DFT results

Compound	Symmetry	System	Functional	Remark	Result	observed
InGaN2	P3m1	-	GW (G₀W₀@PBE)	-	computed minimum direct band gap 0.721 eV	In0.5Ga0.5N (alloy, wurtzite, P63mc): band gap = 1.75 eV (film, 295 K, optical absorption)
HfO6SnSr2	No. 123	at 12 GPa	DFT-PBE	-	computed minimum direct band gap 4.766 eV	-
silicon dioxide (SiO2)	No. 180	+1% uniaxial strain along [0001]	WC	-	ΔE vs. the undeformed cell 0.438 meV/atom; uniaxial stress (tension positive) 1.038 GPa	-
CuK5Sb2	No. 166	+2.4% biaxial strain in the (0001) plane, other dimensions held	DFT-PBEsol	-	ΔE vs. the undeformed cell 5.392 meV/atom; mean biaxial stress (tension positive) 0.974 GPa	-
In2V2O3S3	C2	+0.8% biaxial strain in the (001) plane	CHGNet 0.3.0 (machine-learned potential)	-	mean atomic volume 17.9 A^3/atom	-
GST124 (GeSb2Te4)	No. 166	+1.5% biaxial strain in the (10-10) plane	DFT-PBEsol	doubtful	average DOS within approximately ±0.2 eV of the Fermi level 0.338 states/eV per atom	-
magnesium metatitanate (MgTiO3)	No. 160	-	WC	-	computed minimum direct band gap 3.246 eV	MgTiO3 (geikielite, R-3): band gap = 3.7 eV
HfS4Zr	No. 11	-	DFT-HSE06	-	computed energy gap 1.71 eV	-
AlGaP2	No. 115	+1.5% uniaxial strain along [001]	DFT-PBEsol	without LO-TO splitting	highest Γ-point phonon frequency 428 cm⁻¹	-
rhombohedral BFO	-	at 10 GPa	DFT-r2SCAN	-	frequency of the lowest Γ-point optical mode (negative values denote imaginary frequencies) 97.67 cm⁻¹	-
alpha-silicon nitride	-	+2% biaxial strain in the (0001) plane, other dimensions held	MACE-MPA-0 (machine-learned potential)	-	ΔE vs. the undeformed cell 13.94 meV/atom; mean biaxial stress (tension positive) 10.11 GPa	-
CdSnS2	P4mm	-	TPSS	doubtful	average DOS within approximately ±0.2 eV of the Fermi level 0.099 states/eV per atom	-